{"compound": "SiO2", "space_group": "Ima2, No. 46", "system": "biaxially strained by +2% in the (001) plane", "method": "CHGNet 0.3.0 (machine-learned potential)", "atomic volume [A^3/atom]": 19.3, "experiment": "unstrained SiO2 (P3221): volume 12.57 Å³/atom (diffraction)"}